According to TASK, Zn2BeO3 in Cc has a calculated min. direct gap minus E$_g$ (TASK mGGA) of 0.00 eV.

According to r2SCAN meta-GGA, tetragonal ordered Ga$_{0.75}$Al$_{0.25}$As in I$\bar{4}$2m has a magnetic moment per atom of 0.00 Bohr magnetons per atom.

According to HSE06 hybrid DFT, monoclinic Sb$_3$Se$_6$Y in P2$_1$/m has a calculated minimum direct energy gap of 1.12 eV and a calculated energy gap including spin-orbit interaction of 1.05 eV.

According to HSEsol, NdIn3Al8Sb12 in P1 has a cell volume per atom of 31.1 Å³/atom.

At the r2SCAN+rVV10 level, the (210) face of orthorhombic GeTi in Pnma shows a surface energy of 1.36 J m-2.

According to r2SCAN meta-GGA, xenotime-type scandium orthophosphate has a G of 88 GPa and an E-modulus of 226 GPa.

According to r2SCAN meta-GGA, hexagonal HfPRu in P$\bar{6}$2m has a magnetic moment per atom of 0.00 Bohr magnetons per atom.

According to r2SCAN+rVV10, rhombohedral AlAsSZn in R3m has a magnetic moment per atom of 0.00 Bohr magnetons per atom.

At the DFT (PBEsol) level, the (011) face of orthorhombic Au$_3$Yb in Pmmn shows a surface energy of 1.11 J m-2.

Measurements on MgGeO3 (R-3) find a density of 4.97 g/cm³ (ilmenite). At the r2SCAN meta-GGA level, ilmenite-type MgGeO3 in R-3 shows a D$_{calc}$ of 4.96 g/cm³ and an atomization energy per atom of 5.16 eV atom⁻¹.

At the r2SCAN meta-GGA level, the (103) surface of Hf2Au in I4/mmm shows an E$_{vac}$ − E$_F$ of 4.04 eV.

At the r2SCAN meta-GGA level, orthorhombic As$_4$BaNi$_4$Tl in Cmmm shows a calculated bandgap energy of 0.00 eV.

According to HSE06+D3, rhombohedral Mg$_2$P$_2$Se$_6$ in R$\bar{3}$ has a magnetic moment per atom of 0.00 Bohr magnetons per atom.

At the DD-r2SCANH level, rhombohedral Ca$_4$NiO$_6$ in R$\bar{3}$c shows a DD-r2SCANH minimum direct gap minus fundamental gap of 0.00 eV.

Experimentally, ZrTe2 (P-3m1) has a density of 6.38 g/cm³. According to rev-vdW-DF2, 1T-zirconium ditelluride has a D$_{calc}$ of 6.43 g/cm³, a signed distance to the hull of all other phases (positive above) of -52 meV/atom and a total DOS at the Fermi energy of 0.33 per eV per atom.

According to r2SCAN meta-GGA, cubic AuFe$_3$N in Pm$\bar{3}$m has a calculated bandgap energy of 0.00 eV.

According to r2SCAN+rVV10, the (100) face of cubic As$_4$SiSr$_4$ in P$\bar{4}$3n (remark: may be polar) has a surface energy of 0.69 J m-2.

At the r2SCAN meta-GGA level, hexagonal Ca$_6$MnN$_5$ in P6$_3$/mcm shows a magnetic moment per atom of 0.00 Bohr magnetons per atom.

At the r2SCAN meta-GGA level, tetragonal Ni$_2$PdZr$_2$ in P4/mbm shows a compression modulus of 161 GPa.

At the r2SCAN+rVV10 level, rhombohedral Pt$_2$Te$_3$ in R$\bar{3}$m shows a G of 37 GPa and an E-modulus of 93 GPa.

Experiment gives BiSr2 (I4/mmm) a volume of 36.98 Å³/atom (diffraction). According to r2SCAN meta-GGA, tetragonal BiSr$_2$ in I4/mmm has a cell volume per atom of 39.5 Å³/atom.

According to RPBE, the (132) surface of MnFe5Al6 in Cmmm has a ΔE_H (RPBE) of -0.419 eV.

According to HSE06 hybrid DFT, hexagonal KSbZn in P6$_3$/mmc has a calculated minimum direct energy gap of 1.33 eV.

According to HSE06 hybrid DFT, orthorhombic B$_4$CrGd in Pbam has a calculated bandgap energy of 0.00 eV.